DFT results

Within revTPSS, TiAsTe in Immm, #71 is found to have a ρ_calc of 7.02 g cm⁻³ and an electronic density of states at the Fermi level N(EF) of 0.12 per eV per atom.
Within r²SCAN, wurtz-stannite MgCu₂SiSe₄ is found to have a V/N of 22.0 Å³ per atom. Experimentally, it has a volume of 21.98 Å³/atom (293 K, diffraction).